matlockite PbFCl, biaxial ε∥ = -1.5%, (001) plane | LDA | calculated minimum vertical band gap: 3.237 eV [expt.: unstrained PbFCl (P4/nmm): optical gap = 4.59 eV (single crystal, transmission edge)]
GaS, 2D sheet | LDA+SOC | calculated minimum vertical band gap: 2.351 eV
HfTi3O8 (Immm) | HSE06 | calculated minimum vertical band gap: 3.722 eV
wurtzite ZnS | GW (G0W0 from PBE) | calculated minimum vertical band gap: 3.164 eV [expt.: band gap = 3.91 eV (2H, 2 K, gap at Gamma)]
ScGe₂SbTe₅ (#156), biaxial ε∥ = -3%, (0001) plane | GLLB-SC | calculated minimum vertical band gap: 0.578 eV
chalcopyrite CuGaSe₂ | PBE0 | calculated minimum vertical band gap: 1.971 eV [expt.: band gap = 1.68 eV (bulk)]
Li₂TaNbO₆ (#146) | RPBE | calculated minimum vertical band gap: 4.144 eV
Al₂Ge₄O₁₁ (#2) | r2SCAN+D3(BJ) | calculated minimum vertical band gap: 2.891 eV
LiCuO (#67) | HSE06 | calculated minimum vertical band gap: 2.496 eV
2H-CuGaO₂ (#194), biaxial ε∥ = -1%, (0001) plane | LDA | calculated minimum vertical band gap: 1.440 eV [expt.: CuGaO2 (Pna21): optical gap = 1.47 eV (at an unstated temperature, by diffuse reflectance, on a powder)]
Sc₂GaAlO₆ (#146) | RPBE | calculated minimum vertical band gap: 4.300 eV
TiHfO₄ (#65), biaxial ε∥ = -1.6%, (001) plane | HSE06 | calculated minimum vertical band gap: 3.964 eV
SnGeS2 (Pmn21) | HSE06 | calculated minimum vertical band gap: 1.804 eV
TiO₂ (#152) | GW (G0W0 from PBE) | calculated minimum vertical band gap: 5.686 eV [expt.: TiO2 (anatase, I41/amd): smallest direct gap = 3.5 eV]
AlAsO₄ (#152) | LDA | calculated minimum vertical band gap: 3.627 eV
Ba₃HfSn₂O₉ (#123) | r²SCAN | calculated minimum vertical band gap: 2.558 eV
SnGeO₂ (#8) | rev-vdW-DF2 | calculated minimum vertical band gap: 2.135 eV
MgCdZrGeO₆ (#146) | PBE0@PBE | calculated minimum vertical band gap: 5.524 eV
MgGaAlO4 (Imma) | PBEsol | calculated minimum vertical band gap: 3.897 eV
MgSn₅O₆ (#99), biaxial ε∥ = -1.2%, (001) plane | HSE06@PBE | calculated minimum vertical band gap: 2.078 eV
Mg3ZnO4 (Pmmm), -3% uniaxial strain along [100] | PBEsol | calculated minimum vertical band gap: 3.422 eV
CuPt-type InAlP₂ | HSE06@PBE | calculated minimum vertical band gap: 2.162 eV [expt.: Al0.5In0.5P (alloy, F-43m): smallest direct gap = 2.69 eV (film, 5 K)]
CuPt-ordered GaAlAs2 (R3m) | HSE06@PBE | calculated minimum vertical band gap: 1.606 eV
fluorite ZrO₂ | PBE0@PBE | calculated minimum vertical band gap: 6.346 eV [expt.: ZrO2 (monoclinic, P21/c): smallest direct gap = 5.3 eV (electron energy loss spectroscopy)]
PbHfS₃ (#62), -1.5% uniaxial deformation along [010], cell otherwise fixed | PBEsol | calculated minimum vertical band gap: 1.071 eV
In₃P₂Sb (#119), under 4.5 GPa | PBE0 | calculated minimum vertical band gap: 1.545 eV
CsPbFBr₂ (#123), -2.25% uniaxial deformation along [110], cell otherwise fixed | PBE | calculated minimum vertical band gap: 1.867 eV
AlN (#187), WC-type starting geometry | HSE06 | calculated minimum vertical band gap: 2.774 eV [expt.: AlN (F-43m): smallest direct gap = 5.93 eV (film, spectroscopic ellipsometry)]
cubic CdTe (#216) | WC | calculated minimum vertical band gap: 0.643 eV [expt.: band gap = 1.44 eV (298 K)]
HfGeSiN4 (Cm), -1.2% biaxial strain in the (001) plane | r²SCAN | calculated minimum vertical band gap: 2.033 eV
CdSn₃O₄ (#99) | HSE06@PBE | calculated minimum vertical band gap: 1.820 eV
YSc₄InN₆ (#12), biaxial ε∥ = +1.6%, (001) plane | PBEsol | calculated minimum vertical band gap: 1.410 eV